{"formula": "monoclinic intermetallic Fe4CoPt3", "sg": "C2/m, no. 12", "case": "Cu_Pt defect (next to 4 Co and 8 Fe), 1 out of 12", "xc": "BEEF-vdW", "density of states within about 0.4 eV of the Fermi level [states/eV per atom]": 0.848, "spin polarisation near the Fermi level [%]": -54.98, "net spin moment of the cell [μB]": 55.62, "largest spin moment on one atom [μB]": 2.892}
{"formula": "monoclinic platinum nickel germanide PtNiGe2", "sg": "P21/m, no. 11", "case": "Au_Pt defect, 12.5% Au-doped", "xc": "r2SCAN meta-GGA", "lattice constant a [Å]": 5.448, "lattice constant b [Å]": 3.629, "lattice constant c [Å]": 6.077, "mean distance from the doped site to its 10 nearest neighbours [Å]": 2.742, "change in volume per atom [%]": 0.771}
{"formula": "monoclinic silver chloride AgCl4", "sg": "C2/m, no. 12", "xc": "r2SCAN+D3(BJ)", "lattice constant a [Å]": 7.065, "lattice constant c [Å]": 6.276, "density [g/cm³]": 3.003, "mean distance to the nearest neighbour [Å]": 2.250, "β of the conventional cell [°]": 106.9, "mean distance from Ag to its 4 nearest neighbours [Å]": 2.434}
{"formula": "Sr2SnRuO6", "sg": "C2/m", "xc": "SevenNet-l3i5 (machine-learned potential)", "transverse speed of sound in a polycrystal [km/s]": 2.777, "elastic Debye temperature [K]": 393.3}
{"formula": "(100)-oriented orthorhombic Ge9C surface", "sg": "Imm2, no. 44", "case": "7.7 Å thin film", "xc": "r2SCAN+D3(BJ)", "remark": "doubtful: the gap is so narrow that the bands may be crossed or inverted", "calculated smallest direct gap [eV]": 0.457}
{"formula": "rhombohedral cesium lead bromide CsPbBr3", "sg": "R-3c, no. 167", "case": "Ga_Pb defect, 1 out of 6", "xc": "SOGGA11", "remark": "doubtful: the moment doesn't fit the electron count, so bands are partly filled on this k-mesh", "net spin moment of the cell [μB]": 0.556, "largest spin moment on one atom [μB]": 0.146}
{"formula": "(11-20)-oriented trigonal In2GaNSb2 surface", "sg": "P3m1, no. 156", "case": "4.1 Å thin film", "xc": "r2SCAN+D3(BJ)+SOC", "electron affinity [eV]": 3.62}
{"formula": "Ca2MgPd3As4", "sg": "P-4m2", "case": "Pt substituting for Pd (4-fold site), 1 in 12", "xc": "r2SCAN+SOC", "density of states within about 0.4 eV of the Fermi level [states/eV per atom]": 0.347}
{"formula": "(100)-oriented orthorhombic cadmium mercury sulfide CdHg2S3 surface", "sg": "Cmc21, no. 36", "case": "12.4 Å thin film", "xc": "DFT (PBEsol)", "electron affinity [eV]": 4.76}
{"formula": "(100)-oriented orthorhombic cesium beryllium fluoride CsBeF3 surface", "sg": "P212121, no. 19", "case": "4.8 Å thin film", "xc": "HSE06 hybrid DFT", "ionization energy [eV]": 8.89}
{"formula": "CrTeSe4", "sg": "P2/m", "xc": "rev-vdW-DF2", "density [g/cm³]": 5.877, "mean distance to the nearest neighbour [Å]": 2.560, "mean distance from Te to its 6 nearest neighbours [Å]": 2.783, "mean distance from Cr to its 6 nearest neighbours [Å]": 2.524}
{"formula": "hexagonal zirconium germanide Zr5Ge4", "sg": "P63/mcm, no. 193", "case": "Nb_Zr defect (8-fold site), 1 out of 20", "xc": "DFT (PBEsol)", "substitution energy [eV]": 0.38}
{"formula": "tetragonal ordered WGe0.25Si1.75", "sg": "P4mm, no. 99", "case": "Al_Si defect (site 4 of 5), 1 out of 28", "xc": "r2SCAN+SOC", "density of states within about 0.4 eV of the Fermi level [states/eV per atom]": 0.160}
{"formula": "(100)-oriented orthorhombic ordered In0.8Ga0.2P0.6As0.4 surface", "sg": "Imm2, no. 44", "case": "8.3 Å thin film", "xc": "HSEsol", "calculated smallest direct gap [eV]": 1.811}
{"formula": "MgRuIrSn", "sg": "F-43m", "case": "neutral Ru vacancy, 32-atom cell, from the pure elements", "xc": "vdW-DF-cx", "remark": "doubtful: it includes the strain energy of another functional's geometry", "defect formation energy [eV]": 0.06}
{"formula": "(10-10)-oriented hexagonal intermetallic Zr3IrGa5 surface", "sg": "P-62m, no. 189", "case": "17.2 Å thin film", "xc": "r2SCAN meta-GGA", "density of states within about 0.2 eV of the Fermi level [states/eV per atom]": 0.298}
{"formula": "trigonal intermetallic Co5Pd", "sg": "P-3m1, no. 164", "case": "Ag_Pd defect, 25% Ag-doped", "xc": "DFT (PBEsol)", "density of states within about 0.4 eV of the Fermi level [states/eV per atom]": 0.960, "spin polarisation near the Fermi level [%]": -50.49, "net spin moment of the cell [μB]": 33.16, "largest spin moment on one atom [μB]": 1.806}
{"formula": "Ba2Ga3Si", "sg": "P-6m2", "case": "(11-20) surface, 8.6 Å film", "xc": "HSE06 hybrid DFT", "density of states within about 0.2 eV of the Fermi level [states/eV per atom]": 0.437}
{"formula": "Ga2PAs", "sg": "R-3m", "case": "(11-20) surface, 9.8 Å film", "xc": "HSE06 hybrid DFT", "electron affinity [eV]": 3.99}
{"formula": "(10-10)-oriented hexagonal intermetallic ScZr2Zn6 surface", "sg": "P6/mmm, no. 191", "case": "12.8 Å thin film", "xc": "DFT-LDA", "work function [eV]": 4.61}
{"formula": "(100)-oriented tetragonal sodium silver chloride NaAg2Cl3 surface", "sg": "I4/mmm, no. 139", "case": "7.8 Å thin film", "xc": "HSE06 hybrid DFT", "calculated band gap [eV]": 3.18}
{"formula": "beta-InSe", "case": "Au_Se defect, 1 out of 16", "xc": "r2SCAN+D3(BJ)", "lattice constant a [Å]": 4.025, "lattice constant c [Å]": 16.73, "mean distance from the doped site to its 3 nearest neighbours [Å]": 2.708, "change in volume per atom [%]": -1.585}
{"formula": "MgLaSn", "sg": "P4/nmm", "case": "(100) surface, 4.6 Å film", "xc": "HISS", "density of states within about 0.2 eV of the Fermi level [states/eV per atom]": 0.736}
{"formula": "(001)-oriented monoclinic intermetallic Ti3CuAl2 surface", "sg": "P2/m, no. 10", "case": "13.7 Å thin film", "xc": "vdW-DF3-opt2", "remark": "doubtful: it includes the strain energy of another functional's geometry", "surface energy [J/m2]": 1.97}
{"formula": "(010)-oriented monoclinic iron niobium oxide FeNb2O6 surface", "sg": "C2/m, no. 12", "case": "5.6 Å thin film", "experiment": "bulk FeNb2O6 (columbite, Pbcn): optical gap = 2.08 eV (Fe2+ to Nb5+ charge-transfer transition)", "xc": "HSE06 hybrid DFT", "calculated band gap [eV]": 2.43}
{"formula": "tetragonal intermetallic MgYSc", "sg": "P4/nmm, no. 129", "xc": "PET-MAD-S 1.6 (machine-learned potential)", "lowest optical phonon at the zone centre (negative if imaginary) [cm⁻¹]": 70.76}
{"formula": "cubic BaSnO3", "case": "Cr_Sn defect, 1 out of 8", "experiment": "undoped BaSnO3 (cubic perovskite, Pm-3m): band gap = 3.17 eV (single crystal, 5 K, optical absorption)", "xc": "B3PW91", "remark": "doubtful", "calculated widest gap near the Fermi level [eV]": 2.493}
{"formula": "tetragonal beryllium gallium aluminum selenide BeGaAlSe4", "sg": "I-4, no. 82", "case": "v_Al^{×} defect, 56-atom supercell", "xc": "r2SCAN meta-GGA", "net spin moment of the cell [μB]": 3, "largest spin moment on one atom [μB]": 0.336}
{"formula": "Hf2Ge", "sg": "I4/mcm", "case": "Ti substituting for Hf, 1 in 16", "xc": "r2SCAN meta-GGA", "lattice constant a [Å]": 6.572, "lattice constant c [Å]": 5.258, "mean distance from the doped site to its 15 nearest neighbours [Å]": 3.175, "change in volume per atom [%]": -0.861}
{"formula": "tetragonal Ge3C2", "sg": "I-4m2, no. 119", "case": "In_Ge defect (site 1 of 4), 16.7% In-doped", "xc": "HSE06 hybrid DFT", "density of states within about 0.4 eV of the Fermi level [states/eV per atom]": 0.135}
{"formula": "SnSi3C", "sg": "Cm", "case": "neutral Sn vacancy (4-fold site), 30-atom cell, from the pure elements", "xc": "TM", "remark": "doubtful: it includes the strain energy of another functional's geometry", "defect formation energy [eV]": -0.17}
{"formula": "trigonal ZnGa2GeO6", "sg": "P-3m1, no. 164", "case": "Ga_Zn^{×} defect, 40-atom cell, chemical potentials of the pure elements", "xc": "HSE06 hybrid DFT", "remark": "doubtful: it includes the strain energy of another functional's geometry", "defect formation energy [eV]": -0.82}